When CdTe (P63mc) is measured, the band gap is 1.47 eV (film, UV-Vis absorption). DFT (r2SCAN) gives hexagonal CdTe (+1.5% equibiaxial strain in (11-20), other strain components zero) a calculated minimum direct band gap of 1.055 eV. DFT (PBEsol) gives orthorhombic Zr4Sn3HfP2 (Fmmm) (remark: without LO-TO splitting) a highest-frequency Γ mode without LO–TO splitting of 510 cm-1. r2SCAN+rVV10 gives tetragonal Sn2AuInAg2 (P-4m2) an enthalpy of formation of 0.06 eV atom⁻¹. DFT (PBEsol) predicts that Sb3AlNAs3 (Cm) (+1.5% biaxial strain in the (001) plane) has an E_strained − E_unstrained of 2.114 meV atom⁻¹ and a direction-averaged in-plane stress σip (positive for tension) of 0.995 GPa. hybrid DFT (HSE06) predicts that tetragonal SnNbTiHf (P4mm) has an enthalpy of formation of -0.29 eV atom⁻¹. DFT (PBEsol) predicts that purple plague (Al2Au) (under biaxial strain of -0.5% in the (111) plane) has an average DOS within approximately ±0.2 eV of the Fermi level of 0.302 states/eV per atom, an avg. Fermi velocity vF of 10.92 10⁵ m/s, an E_strained − E_unstrained of 0.504 meV atom⁻¹ and a direction-averaged in-plane stress σip (positive for tension) of -0.858 GPa. HISS gives Ge5S4Te (I-4m2) (remark: doubtful: it relaxed to a cell whose proportions differ from the given one's by over 8%) a volume per atom of 23.2 A^3/atom. MACE-MPA-0 (machine-learned potential) gives Ga3AlAs2Sb2 (R3m) a bulk modulus B of 52 GPa. HSE06+D3(BJ) predicts that In3GaTe4I4 (P1) has a bulk modulus B of 19 GPa. DFT (LDA) gives Al2CS (I-42d) a calculated minimum direct band gap of 1.548 eV. BLYP predicts that MgPb2SnSeS3 (Pm) has a CBM effective mass of 0.31 m₀. mBEEF predicts that tetragonal BiY2O2 (I4/mmm) (+3% axial strain in the [100] direction) has a volume per atom of 20.5 A^3/atom. DFT (PBEsol) predicts that HgInAt4 (I-4) has a min. optical phonon freq. at Γ (imag. as negative) of -28.90 cm-1. DFT (PBEsol) gives KTlInNbTe4 (I222) a min. optical phonon freq. at Γ (imag. as negative) of 18.53 cm-1. r2SCAN+D3(BJ) predicts that orthorhombic AlGa3P2As2 (Pmm2) (remark: without LO-TO splitting) has a highest-frequency Γ mode without LO–TO splitting of 434 cm-1. DFT (PBEsol) gives Sc3ZnAl2 (P4/mmm) (+3% biaxial strain in the (110) plane) a min. optical phonon freq. at Γ (imag. as negative) of 111.0 cm-1. DFT (PBEsol) gives rhombohedral GaInSc2N4 (R3m) (uniaxial strain ∥ [0001]: +2.4%, transverse dimensions constant) a nearest-neighbor distance averaged over all atoms of 2.225 angstrom, a shortest N–neighbor distance in the first coordination shell of 2.182 angstrom and a distance from N to its farthest first-shell neighbor of 2.325 angstrom. In experiments on TiSe2 (P-3m1), the volume is 21.80 Å³/atom (diffraction). DFT (PBEsol) gives monoclinic TiSe2 (P21/c) a volume per atom of 20.1 A^3/atom. OFR2 predicts that trigonal MoWSi2C4 (P3m1) (-1% axial strain in the [0001] direction) has an average DOS within approximately ±0.2 eV of the Fermi level of 0.389 states/eV per atom, an E_strained − E_unstrained of 1.548 meV atom⁻¹ and a uniaxial tensile stress (negative in compression) of -4.077 GPa. DFT (PBEsol) gives tetragonal AlInCu2S4 (I-42m) (-3% axial strain in the [001] direction) a min. optical phonon freq. at Γ (imag. as negative) of 67.48 cm-1. DFT (PBEsol) predicts that Ta2WMo (P4mm) has a direction-averaged ρλ of 7.186 10⁻¹⁶ Ω m², an in-plane ρλ product of 6.948 10⁻¹⁶ Ω m², a ρλ product along [001] of 7.714 10⁻¹⁶ Ω m², a ν (Hill average) of 0.314, an isotropic aggregate VP of 4.944 km/s and a shear sound speed (polycrystalline) of 2.574 km/s. optPBE-vdW gives tetragonal Pd2La2PAsO2 (P4mm) a volume per atom of 18.6 A^3/atom. hybrid DFT (HSE06) predicts that hexagonal PtSrO3 (P63mc) (at the lattice parameters of SrNiO3) has a calculated VBM–CBM gap of 1.91 eV. DFT (PBEsol) gives monoclinic HgCu2GeTe2SSe (Cm) (-1.2% axial strain in the [001] direction) a min. optical phonon freq. at Γ (imag. as negative) of 29.27 cm-1. DFT (r2SCAN) predicts that monoclinic Au2K6IBr3 (C2) has a min. optical phonon freq. at Γ (imag. as negative) of 33.62 cm-1. DFT (PBEsol) predicts that tetragonal ReRb2CsO4 (I-4) has an elastic Debye temperature θD of 178.9 K. DFT (PBEsol) gives tetragonal AlZnPt2Sr (I-4m2) a bulk resistivity at room temperature of 11.1 uOhm cm. hybrid DFT (HSE06) gives cubic Al2Rh6B (Fm-3m) an average DOS within approximately ±0.2 eV of the Fermi level of 0.445 states/eV per atom. vdW-DF3-opt1 gives tetragonal HgMgTe2 (P-4m2) (under biaxial strain of -1% in the (001) plane) a volume per atom of 34.1 A^3/atom. MACE-MPA-0 (machine-learned potential) predicts that monoclinic Cd3LiCsO4 (Cm) has an enthalpy of formation of -1.31 eV atom⁻¹. MACE-MPA-0 (machine-learned potential) predicts that Pt2NiGa (P4/mmm) (remark: without LO-TO splitting) has a highest-frequency Γ mode without LO–TO splitting of 207 cm-1. PET-OMat-S (machine-learned potential) predicts that tetragonal InCrHf2 (P4/mmm) has a second-order elastic constant C44 of 47.54 GPa, a ν (Hill average) of 0.350, an isotropic aggregate VP of 3.701 km/s, a shear sound speed (polycrystalline) of 1.778 km/s and an elastic Debye temperature θD of 221.8 K.